Simulation summary

- Fe14CoPd [Pm-3m]: DFT (PBE) average volume per atom 11.9 A^3/atom
- Ta3Nb3W2 [Pmmm]: PET-OMat-S (machine-learned potential) average volume per atom 17.6 A^3/atom
- CsKSnCl6 [F-43m, No. 216]: DFT (PBE) average volume per atom 31.9 A^3/atom
- GaAlSbP [Cm, No. 8]: DFT (PBEsol) average volume per atom 24.3 A^3/atom
- polar orthorhombic ZrO2: PET-MAD-S 1.6 (machine-learned potential) average volume per atom 11.4 A^3/atom; vs experiment: volume = 11.28 Å³/atom (diffraction)
- Li2Pt3B [P4_332, No. 212]: DFT (PBEsol) average volume per atom 12.8 A^3/atom; vs experiment: volume = 12.84 Å³/atom (diffraction)
- Hf2Ni3Si4 [Cmce]: r2SCAN meta-GGA average volume per atom 13.2 A^3/atom
- Ga3AlN4 [Pmc2_1, No. 26]: DFT (PBE) average volume per atom 11.5 A^3/atom
- Cu2Sb-type MnAlGe [P4/nmm, No. 129]: PET-OMat-S (machine-learned potential) average volume per atom 14.9 A^3/atom; vs experiment: volume = 15.15 Å³/atom (diffraction)
- Zn2Cd6S3Se5 [Cm]: PET-OMat-S (machine-learned potential) average volume per atom 26.9 A^3/atom
- Ta4Nb2C3 [Cm, No. 8]: MACE-MPA-0 (machine-learned potential) average volume per atom 14.0 A^3/atom
- NbSi2C3 [P3m1, No. 156]: DFT (PBEsol) average volume per atom 11.5 A^3/atom
- Pt2Si [P-62m, No. 189]: r2SCAN meta-GGA average volume per atom 14.6 A^3/atom; vs experiment: Pt2Si (I4/mmm): volume = 15.49 Å³/atom (diffraction)
- 3C-AlN: MEAM (force field) average volume per atom 10.4 A^3/atom; vs experiment: AlN (P63mc): volume = 10.43 Å³/atom (diffraction)
- Ni2AgTe4 [Fd-3m, No. 227]: MACE-MPA-0 (machine-learned potential) average volume per atom 24.6 A^3/atom
- GeSi2N4 [I-42d, No. 122]: DFT (PBEsol) average volume per atom 10.1 A^3/atom